[HSE06 hybrid DFT] rock salt BaSe: calculated band gap = 2.81 eV [experiment: band gap 3.58 eV]